Simulation summary

Formula & Space group & Case & Theory & Remark & Result & experiment \\
\hline
GeBi2Sb2S7 & P3m1, trigonal & - & DFT (LDA) & - & mean atomic volume 22.7 Å³ per atom & - \\
ordered GaAs0.5Sb0.5 & P3m1, trigonal & - & SevenNet-l3i5 (machine-learned potential) & - & compression modulus 44 GPa & - \\
TaNbBi2O10 & Pm, monoclinic & - & PET-MAD-S 1.6 (machine-learned potential) & without LO-TO splitting & top zone-centre optical mode 866 cm^-1 & - \\
ferroelectric orthorhombic ZrO2 & - & - & DFT (r2SCAN) & - & lowest optical-branch frequency at the BZ center (negative for an imaginary mode) 121.4 cm^-1; ε∞ (isotropic average) 5.040; long-wavelength refractive index n∞ averaged over polarisation directions 2.245 & ZrO2 (phase not stated): electronic permittivity = 4.8 (refractive index squared), refractive index = 2.19 \\
FeCo2Te4 & C2/m, monoclinic & pressurized to 2.5 GPa & DFT-PBE & - & D(E) averaged from about 0.2 eV below to about 0.2 eV above EF 0.642 states/eV per atom; near-EF spin polarization -9.07 %; largest atomic spin magnetic moment 0.955 μ_B & - \\
Ta2W2CN3 & Imm2, orthorhombic & +2.4% [100] uniaxial strain & DFT (r2SCAN) & - & lattice parameter a 3.003 Å; length of lattice vector b 11.40 Å; unit cell dimension c 5.028 Å; volumetric mass density 15.12 g/cm3; average nearest-neighbor distance ⟨dNN⟩ 2.192 Å; shortest C nearest-neighbour distance 2.179 Å & - \\
6H-ZnS & P63mc & - & r²SCAN+D3(BJ) & - & mean atomic volume 19.3 Å³ per atom & ZnS (16-layer polytype, P63mc): volume = 19.78 Å³/atom (diffraction) \\
ScZrH4 & R-3m, rhombohedral & keeping the ScTiH4 lattice & DFT-PBE & - & theoretical band gap Eg 0.00 eV & - \\
CuFeV4O12 & P-1, triclinic & +0.5% [100] uniaxial strain & DFT (LDA) & - & mean atomic volume 12.0 Å³ per atom & - \\
AlPO4 & P2_1, monoclinic & under biaxial strain of -1.5% in the (010) plane & DFT-PBE & - & mean atomic volume 15.7 Å³ per atom & unstrained AlPO4 (P3221): volume = 12.88 Å³/atom (298 K, diffraction) \\
ThIrZn & P-62m & - & DFT (LDA) & - & D(E) averaged from about 0.2 eV below to about 0.2 eV above EF 0.675 states/eV per atom & - \\
In4NPAs2 & R3m, rhombohedral & - & DFT (r2SCAN) & - & D(E) averaged from about 0.2 eV below to about 0.2 eV above EF 0.074 states/eV per atom & - \\